Calculated properties

formula; symmetry; case; measured; theory; remark; result
HfMgLi2Se4; P2/m, monoclinic; -; -; r2SCAN; -; average of the 6 shortest interatomic distances from the Hf site 2.681 Å
Ba2N2F; C2/c, monoclinic; biaxially strained by -1% in the (001) plane; -; PET-MAD-S 1.6 (machine-learned potential); -; wavenumber of the lowest-lying optical phonon at the Brillouin zone centre (negative if imaginary) 62.73 cm^-1
MoSbAs; Cmc21; -; -; r²SCAN+rVV10; -; enthalpy of formation -0.04 eV per atom
PbCdF6; R-3, rhombohedral; -; -; PET-MAD-S 1.6 (machine-learned potential); -; volume per atom 15.8 Å^3/atom
Rb3BrI2; P-3m1, trigonal; -; -; r2SCAN; -; enthalpy of formation -1.92 eV per atom
CuCaO2; P4/mmm, tetragonal; +2% uniaxial deformation along [100], cell otherwise fixed; -; SevenNet-0 (machine-learned potential); -; wavenumber of the lowest-lying optical phonon at the Brillouin zone centre (negative if imaginary) 112.9 cm^-1
Ni2KSe2; I4/mmm, tetragonal; at 12 GPa; Ni2KSe2 (I4/mmm) at ambient pressure: band gap 0 eV (a metal, no gap); HISS; doubtful: it relaxed to a cell whose proportions differ from the given one's by over 8%; theoretical energy band gap 0.00 eV
Cd3Mg2Se5; Cm, monoclinic; -; -; SCAN+rVV10; doubtful: it includes the strain energy of another functional's geometry; enthalpy of formation -0.97 eV per atom